First-principles data

crystal, symmetry, case, lab value, method, volume per atom [Å3/atom]
Hf3Zr5N8, P3m1, -, -, DFT-LDA, 11
Ti2SiGe, Pmmm, -, -, DFT-LDA, 15
Cd8S3Se5, R3m, -, -, r2SCAN meta-GGA, 28
AuInTeSe, R3m, -, -, revPBE, 26
SnGe3, P3m1, under biaxial strain of +0.5% in the (11-20) plane, -, SevenNet-l3i5 (machine-learned potential), 27
beta-quartz silica, -, under biaxial strain of +2% in the (0001) plane, unstrained SiO2 (P6222): volume = 13.23 Å³/atom (diffraction), non-SCC DFTB (tight binding), 13
CSi3, P3m1, -, -, DFT (PBE), 15
RuIrGeSi, P4mm, -, -, DFT (PBEsol), 13
ScGaO3, P63/mmc, -, -, PET-OMat-S+D3(BJ) (machine-learned potential), 11
LiMnVO5, Pmn21, -, -, PBE+U, 12
ScCd2SbO6, Fm-3m, -, -, DFT (PBEsol), 13
AlBN2, P-62m, at p = 2 GPa, -, rev-vdW-DF2, 11